First-principles data

1. CoMn$_{7}$ in No. 139: DFT (r2SCAN) magnetization M 0.20 Bohr magnetons per atom
2. Cu$_{2}$Au$_{8}$Mn in No. 12, +0.75% (100) biaxial strain: DFT (r2SCAN) density of electronic states g(E) within roughly 0.4 eV on either side of the Fermi level 0.292 states/eV per atom, spin polarisation in the vicinity of the Fermi level -3.66 %, largest on-site spin moment 4.373 Bohr magnetons, strain energy 0.644 meV per atom, mean biaxial stress (tension positive) 0.787 GPa
3. Nb$_{2}$RhIrBa$_{2}$F$_{2}$ in No. 115: DFT-PBEsol density of electronic states g(E) within roughly 0.2 eV on either side of the Fermi level 0.926 states/eV per atom
4. orthorhombic AgCNS in No. 58, +3% (001) biaxial strain: DFT-PBEsol volume per atom 20.3 Å^3/atom; vs measured: unstrained AgCNS (Pnnm): volume 20.16 Å³/atom (diffraction)
5. Sn$_{5}$CoU in No. 123: DFT (r2SCAN) (remark: doubtful) formation energy per atom -0.03 eV per atom
6. VRhCoIr in Pmmm: RPA@PBEsol (remark: doubtful: it includes the strain energy of another functional's geometry) formation energy per atom -0.34 eV per atom
7. copper germanium selenide in No. 9, -0.5% [100] uniaxial strain: AM05 calculated band gap 0.00 eV; vs measured: unstrained Cu2GeSe3 (Cc): band gap 0.81 eV (300 K, optical absorption edge)
8. In$_{2}$Ga$_{2}$La$_{2}$O in No. 139: SevenNet-l3i5 (machine-learned potential) G$_{Hill}$ 18.21 GPa, Young's modulus (Voigt–Reuss–Hill average) 48.20 GPa, elastic stiffness constant C$_{11}$ 61.27 GPa, elastic stiffness constant C$_{12}$ 37.51 GPa, elastic stiffness constant C$_{13}$ 27.00 GPa, elastic stiffness constant C$_{33}$ 110.6 GPa
9. NdKSe$_{2}$ in No. 166: LDA+U+SOC (remark: not the ground state) largest on-site spin moment 2.784 Bohr magnetons, largest orbital moment magnitude on any atom 4.416 Bohr magnetons
10. Al$_{4}$Ga$_{3}$InN$_{8}$ in No. 156, +1.5% [0001] uniaxial strain: DFT-PBEsol directionally averaged hole effective mass (harmonic mean) 0.744 m_0, strain energy 2.589 meV per atom, tension-positive uniaxial stress 4.997 GPa
11. ordered Cd$_{0.2}$Zn$_{0.8}$O in No. 71, +4.5% [010] uniaxial strain: DFT (r2SCAN) calculated band gap 0.75 eV
12. Cd3Zn5S4Se4 in P3m1, at 6 GPa: hybrid DFT (HSE06) calculated band gap 1.92 eV
13. Au$_{3}$La$_{3}$Sb$_{4}$ in No. 220: DFT (r2SCAN) a 10.21 Å, calculated density 9.341 g/cc, mean nearest-neighbour (NN) spacing 2.936 Å
14. SnCdAg$_{2}$STe$_{3}$ in No. 8, Cm configuration, 50% heteroatomic pairs: DFT (r2SCAN) conduction-band effective mass 0.07 m_0
15. ScNaTe$_{2}$ in No. 166: HSE06+BSE median optical transition energy 3.758 eV
16. SnCd$_{4}$Se$_{2}$Te$_{3}$ in No. 160, using the Pb$_{4}$SnSe$_{2}$Te$_{3}$ cell parameters: BEEF-vdW (remark: doubtful: the gap is so narrow that the bands may be crossed or inverted) calculated band gap 0.02 eV
17. MgInN in P4/nmm: r²SCAN+rVV10 volume per atom 15.9 Å^3/atom
18. Zr$_{3}$C in No. 182: DFT (r2SCAN) incompressibility 128 GPa
19. IrY$_{6}$O$_{12}$ in No. 148: optPBE-vdW largest on-site spin moment 1.564 Bohr magnetons
20. MgSbAlTe$_{4}$ in No. 82: mTASK conduction-band effective mass 0.52 m_0
21. NaGdSe2 in R-3m: HSEsol volume per atom 25.5 Å^3/atom
22. BaCF in C2/m, +3% shear strain between [100] and [010]: DFT-PBEsol calculated minimum direct band gap 3.303 eV
23. MoW$_{5}$Nb in No. 42, +2.25% (001) biaxial strain: MS-B86bl calculated band gap 0.00 eV
24. Ni$_{3}$Co$_{5}$ in No. 65, +0.75% [100] uniaxial strain: PET-OMat-S (machine-learned potential) strain energy 0.248 meV per atom, tension-positive uniaxial stress 1.009 GPa